| Compound | Space group | Method | Result | lab value |
|---|---|---|---|---|
| PtAuZn2Ge2 | R-3m | PBE | DOS within ~0.2 eV of EF 0.347 states/eV per atom | - |
| alpha-ZnCl₂ | - | MACE-MPA-0 (machine-learned potential) | volume 29.7 Å^3/atom | ZnCl2 (P21/c): volume 25.10 Å³/atom (diffraction) |